When cubic GeIn (space group Pm-3m, no. 221) is calculated with DFT (PBEsol), the atomic volume is 21.8 A^3/atom.

When Pt (platinum) (+1.5% biaxial strain in the (001) plane) is calculated with DFT (r2SCAN), the atomic volume is 15.4 A^3/atom. In experiments on unstrained Pt (Fm-3m), the volume is 15.09 Å³/atom (diffraction).

When tetragonal ordered ZnS0.5Te0.5 (space group P-4m2, no. 115) (-1.5% biaxial strain in the (001) plane) is calculated with Stillinger-Weber (force field), the atomic volume is 24.0 A^3/atom.

When tetragonal ordered Ga0.75Al0.25P (space group P-4m2, no. 115) is calculated with GFN1-xTB (tight binding), the atomic volume is 22.2 A^3/atom.

When GaInN2 (space group P-4m2) is calculated with DFT (PBEsol), the atomic volume is 13.3 A^3/atom.

When rock-salt ZrN (space group Fm-3m) is calculated with DFT (LDA), the atomic volume is 11.6 A^3/atom. As measured, it has a volume of 11.99 Å³/atom (diffraction).

We ran DFT (PBEsol) on orthorhombic AgNb3 (space group Cmmm, no. 65) and found that its atomic volume is 17.2 A^3/atom.

When rock salt cadmium oxide (+1.5% biaxial strain in the (111) plane) is calculated with DFT (r2SCAN), the atomic volume is 13.2 A^3/atom. Experimentally, unstrained CdO (Fm-3m) has a volume of 12.94 Å³/atom (diffraction).

When hcp Re (space group P63/mmc) is calculated with DFT (PBEsol), the atomic volume is 14.6 A^3/atom. When it is measured, the volume is 14.71 Å³/atom (diffraction).

When hexagonal close-packed yttrium is calculated with PET-OMAD-S (machine-learned potential), the atomic volume is 31.3 A^3/atom. In experiments on Y (P63/mmc), the volume is 33.18 Å³/atom (diffraction).

When face-centered tetragonal indium (at 1 GPa) is calculated with DFT (PBE), the atomic volume is 26.8 A^3/atom. Experimentally, In (I4/mmm) at ambient pressure has a volume of 26.02 Å³/atom (diffraction).

When hexagonal AuSnY (space group P6_3mc, no. 186) is calculated with PET-OMAD-S (machine-learned potential), the atomic volume is 22.7 A^3/atom. Measurements on AuSnY (P63mc) find a volume of 22.87 Å³/atom (diffraction).

When cubic AgLiMgSn (space group F-43m, no. 216) is calculated with DFT (PBEsol), the atomic volume is 18.3 A^3/atom.

When Mg2Pb (space group Fm-3m) is calculated with PET-OMAD-S (machine-learned potential), the atomic volume is 26.5 A^3/atom. When Mg2Pb (Fm-3m) is measured, the volume is 26.38 Å³/atom (293 K, diffraction).

We ran DFT (PBE) on orthorhombic Li2O2Pd (space group Immm, no. 71) (-1.5% uniaxial strain along [010]) and found that its atomic volume is 10.7 A^3/atom. Measurements on unstrained Li2O2Pd (Immm) find a volume of 10.41 Å³/atom (diffraction).

We ran PBE+D3(BJ) on cubic BN (boron nitride) (space group F-43m, no. 216) and found that its atomic volume is 5.9 A^3/atom. Experimentally, it has a volume of 5.91 Å³/atom (diffraction).

When cubic V2W (space group Fd-3m, no. 227) is calculated with PET-MAD-S 1.6 (machine-learned potential), the atomic volume is 14.0 A^3/atom.

When stishovite (silica) (space group P4_2/mnm, no. 136) is calculated with BKS (force field), the atomic volume is 7.6 A^3/atom. When SiO2 (P42/mnm) is measured, the volume is 7.75 Å³/atom (diffraction).

We ran PBE+D3(BJ) on 2H-tin disulfide (space group P-3m1, no. 164) and found that its atomic volume is 22.5 A^3/atom.

We ran MS2 on cubic GeSn2 (space group Fm-3m, no. 225) and found that its atomic volume is 26.7 A^3/atom.

We ran DFT (r2SCAN) on tetragonal CSiW (space group I4mm, no. 107) and found that its atomic volume is 12.6 A^3/atom.

We ran DFT (PBEsol) on cubic perovskite CsCaBr3 (space group Pm-3m) and found that its atomic volume is 35.8 A^3/atom.

We ran WC on C (space group Fd-3m) (-1.6% biaxial strain in the (001) plane) and found that its atomic volume is 5.6 A^3/atom. In experiments on unstrained C (Fd-3m), the volume is 5.67 Å³/atom (diffraction).

We ran DFT (PBE) on AlSb (aluminum antimonide) and found that its atomic volume is 30.1 A^3/atom. Experiment gives AlSb (F-43m) a volume of 28.86 Å³/atom (diffraction).

When half-Heusler LuPtSb (space group F-43m) is calculated with DFT (PBEsol), the atomic volume is 22.4 A^3/atom.

When rhombohedral ordered Cd0.5Zn0.5S (space group R3m, no. 160) is calculated with DFT (PBEsol), the atomic volume is 21.9 A^3/atom.

When trigonal Mo2Ta (space group P-3m1, no. 164) is calculated with DFT (PBEsol), the atomic volume is 16.0 A^3/atom.

When tetragonal ordered Sc0.5Al0.5N (space group P4/nmm, no. 129) is calculated with DFT (PBEsol), the atomic volume is 9.9 A^3/atom.

When beta-lithium antimonide is calculated with DFT (PBEsol), the atomic volume is 17.0 A^3/atom. As measured, Li3Sb (Fm-3m) has a volume of 17.75 Å³/atom (diffraction).

When B1 cadmium sulfide is calculated with MACE-MPA-0+D3(BJ) (machine-learned potential), the atomic volume is 20.0 A^3/atom. As measured, CdS (F-43m) has a volume of 24.81 Å³/atom (diffraction).

When β-mercury sulfide is calculated with rSCAN, the atomic volume is 26.1 A^3/atom. Experiment gives HgS (F-43m) a volume of 25.05 Å³/atom (diffraction).

We ran DFT (PBEsol) on cubic Laves phase Al2Sr and found that its atomic volume is 22.9 A^3/atom.